Calculated properties

At the r²SCAN level, rhombohedral BaMnO₃ [R3m] (+4.5% biaxial strain in the (0001) plane) shows an average volume per atom of 13.9 A^3/atom. Measurements on unstrained BaMnO3 (P63/mmc) find a volume of 13.03 Å³/atom (diffraction).